DFT results

Within a fit to the RPA's screening (on r²SCAN's bands), wittichenite-type Cu₃SbS₃ is found to have a range-separation parameter of 1.29 Å⁻¹. Within derived from displacements and Berry phases for the dielectric response (r²SCAN+U), CoCaGe₂O₆ (C2/c) is found to have an ω_min of the polar optical modes of 123 cm⁻¹. Nb₂CaO₄ (Pbcm) (temperature: 300, mass of: Ca, mass: 137.0) was studied in Boltzmann equation in r²SCAN, with Ca's mass set to 137, where its κl,avg (300 K, BTE, r2SCAN, mass of one element modified) equals 22.31 W/m·K, its lattice thermal conductivity along the most conductive direction at 300 K (BTE, r2SCAN, atomic mass of one element changed) equals 30.16 W/m·K, its smallest principal component of the lattice thermal conductivity tensor at 300 K from the Boltzmann transport equation with r²SCAN and a modified mass for one element equals 7.99 W/m·K, its ratio of maximum to minimum directional lattice thermal conductivity at 300 K from the Boltzmann transport equation with r2SCAN and an altered atomic mass for one element equals 3.78, its isotopically pure average lattice thermal conductivity at 300 K (r2SCAN, BTE, one element's mass changed) equals 22.92 W/m·K and its mean relative phonon linewidth at 300 K (BTE, r2SCAN, one element's mass changed) equals 0.53 %. Within r2SCAN meta-GGA, the (301) surface of BaAu3Cd2 (Pnma) is found to have a surface energy per unit area of 0.67 J/m^2. Ca5Al2Sb6 (Pbam) (start: r²SCAN) was studied in G0W0@r²SCAN, where its G0W0-corrected r2SCAN minimum direct band gap equals 0.83 eV and its difference between the direct and fundamental band gaps (G0W0 from r2SCAN) equals 0.00 eV. In experiments on Ca5Al2Sb6 (Pbam), the optical gap is 0.65 eV (Ca5Ga2As6 type, optical absorption). Within r²SCAN+rVV10, from the Fermi surface, In2BiTe (R-3m) is found to have a mean intraband plasma frequency of 5.86 eV. Ga₈Ag₃Na₃ (Immm) was studied in isotropic Eliashberg theory in r²SCAN, where its Tc (isotropic Migdal–Eliashberg) equals 1.0 K. WKSbO₆ (Ima2) was studied in r²SCAN+rVV10, where its enthalpy of formation equals -2.10 eV per atom. Within r²SCAN with independent particles and HSE06's gap, where absorption reaches 1 per μm, BaTiOF4 (Pbcm) (gap: HSE06, wavelength: 589, thickness: 500) is found to have an absorption onset (α = 1 μm⁻¹) of 5.25 eV. Within HSE06 hybrid DFT, GaNd₃Te₂ (Immm) is found to have an enthalpy of formation of -1.39 eV per atom. Within r2SCAN meta-GGA, KZnAs (P63/mmc) is found to have an atomic volume of 26.2 A^3/atom. Experimentally, KZnAs (P63/mmc) has a volume of 26.43 Å³/atom (diffraction). Within r²SCAN+rVV10, Ni8Ru (I4/mmm) is found to have a density of 9.68 g/cm³, an energy above the lowest-energy combination of other phases of 38 meV/atom, an E_coh per atom of 5.07 eV per atom and a DOS at the Fermi level of 0.78 per eV per atom. an InAg₃Ba₃(021) slab (Cmcm) was studied in r2SCAN meta-GGA, where its E_vac − EF equals 2.33 eV. Within PBE0, Ca3Zr2O7 (Cmcm) is found to have a high-frequency dielectric constant ε∞ of 3.74, a minimum optical phonon frequency at q = 0 of -142 cm⁻¹ and a wavenumber of the highest vibrational mode at the Brillouin zone center with TO–LO splitting of 797 cm⁻¹. Within r2SCAN meta-GGA, FeIr2 (Immm) is found to have an enthalpy of formation of -0.05 eV per atom. Within HSE06 hybrid DFT, ordered Hg₀.₅Zn₀.₅Se (P4̄m2) is found to have a calculated min. direct gap of 0.91 eV.